DFT results

When SrCu2O2 (I41/amd) is measured, the optical gap is 3.34 eV (at an unstated temperature, by spectroscopic ellipsometry, on a polycrystal). We ran r2SCAN+D4 on SrCu2O2 [I41/amd, No. 141] (+2% axial strain in the [001] direction) and found that its theoretical min. direct gap is 2.029 eV.
We ran HSE on GeSnSSe [Cm, No. 8] (remark: doubtful: it relaxed to a cell whose proportions differ from the given one's by over 8%) and found that its theoretical min. direct gap is 1.529 eV and its reciprocal of the direction-averaged inverse hole effective mass is 0.451 m₀.
When RbScO2 [P63/mmc, No. 194] (+1% axial strain in the [1-100] direction) is calculated with GGA-PBEsol, the theoretical min. direct gap is 3.827 eV.
We ran HSE on MgBeSn2P2As2 [P1, No. 1] (under biaxial strain of +2% in the (001) plane) and found that its theoretical min. direct gap is 1.432 eV, its strain energy per atom is 5.608 meV/atom and its mean in-plane stress (negative in compression) is 1.874 GPa.
When CsNa2As [R3m, No. 160] is calculated with MS-B86bl, the theoretical min. direct gap is 0.354 eV.
When BeMgSnSiP4 [I-4] is calculated with HISS, the theoretical min. direct gap is 2.381 eV.
When MgBeGe2P4 [I-4, No. 82] is calculated with DD-PBE0, the theoretical min. direct gap is 1.915 eV.
When Al3P2Sb [I-4m2] (+1% biaxial strain in the (001) plane) is calculated with HSE, the theoretical min. direct gap is 1.889 eV.
When cesium titanium(IV) chloride [Fm-3m, No. 225] is calculated with mBEEF, the theoretical min. direct gap is 2.719 eV.
When CuC2NH2Br [P-1] is calculated with HSE06+D3(BJ), the theoretical min. direct gap is 2.476 eV.
When Rb2LaBiS4 [P2/m] is calculated with PBEsol+D3(BJ), the theoretical min. direct gap is 2.188 eV.
We ran r2SCAN+D3(BJ) on In2Se5S [P1, No. 1] (-1% axial strain in the [001] direction) and found that its theoretical min. direct gap is 0.956 eV.
When Zr2N2O [I4/mmm] (+1.6% biaxial strain in the (001) plane, other dimensions held) is calculated with r2SCAN0, the theoretical min. direct gap is 4.011 eV.
We ran GW (G0W0@HSE06) on RbMgAgTe2 [I-4m2, No. 119] (+0.5% axial strain in the [001] direction) and found that its theoretical min. direct gap is 2.847 eV.
We ran revTPSS on Al4BP5 [R3m, No. 160] and found that its theoretical min. direct gap is 1.239 eV.
We ran HSE on Cs2La2SSe3 [P3m1, No. 156] and found that its theoretical min. direct gap is 3.366 eV.
We ran TASK on InGa2AlP4 [P3m1, No. 156] and found that its theoretical min. direct gap is 1.946 eV.
When Zr2TiSiO8 [Imm2, No. 44] (same cell size and shape as Zr2TiGeO8) is calculated with PBEsol0, the theoretical min. direct gap is 4.625 eV.
When CsCuSe [Cmcm] (+1.2% uniaxial strain along [100]) is calculated with r²SCAN, the theoretical min. direct gap is 1.819 eV.
When Al3InP3As [Pmm2] is calculated with HSE, the theoretical min. direct gap is 2.251 eV.
When SrCa2SSe2 [Immm, No. 71] (under biaxial strain of -1.2% in the (001) plane) is calculated with HSE, the theoretical min. direct gap is 3.600 eV, the strain energy per atom is 2.589 meV/atom and the mean in-plane stress (negative in compression) is -1.322 GPa.
When SnHgS2 [P3m1, No. 156] (+1.5% strain along [11-20], no Poisson relaxation) is calculated with r²SCAN (remark: doubtful: it relaxed to a cell whose proportions differ from the given one's by over 8%), the theoretical min. direct gap is 0.916 eV.
When Rb2MgO2 [Ibam, No. 72] is calculated with r2SCANh, the theoretical min. direct gap is 4.368 eV.
In experiments on Cu3N (cubic anti-ReO3, Pm-3m), the smallest direct gap is 1.68 eV (film, 300 K, FTIR transmission and reflection). We ran HSE on anti-ReO3 tricopper nitride (under biaxial strain of +2.25% in the (001) plane) and found that its theoretical min. direct gap is 1.766 eV, its strain energy per atom is 10.91 meV/atom and its mean in-plane stress (negative in compression) is 5.292 GPa.
We ran HSE on InAl6P6As [R3m, No. 160] and found that its theoretical min. direct gap is 2.841 eV.
When Au2GaAlO4 [Pnnm, No. 58] is calculated with HSE, the theoretical min. direct gap is 1.528 eV.
We ran SCAN+rVV10 on Pb3Bi2S6 [R-3m, No. 166] and found that its theoretical min. direct gap is 0.882 eV.
When SrLiSb [P-6m2, No. 187] (same cell size and shape as SrLiBi) is calculated with evGW0@r2SCAN, the theoretical min. direct gap is 1.891 eV.
When KClF6 [R-3, No. 148] is calculated with HISS, the theoretical min. direct gap is 4.946 eV.
When Sr2CaTe3 [P-3m1, No. 164] is calculated with GGA-PBEsol, the theoretical min. direct gap is 2.351 eV.
We ran DD-RSH-CAM on Sr3CaS4 [Pm-3m, No. 221] and found that its theoretical min. direct gap is 4.247 eV.
When SnSiO4 [I-4, No. 82] is calculated with DD-r2SCANH, the theoretical min. direct gap is 7.972 eV.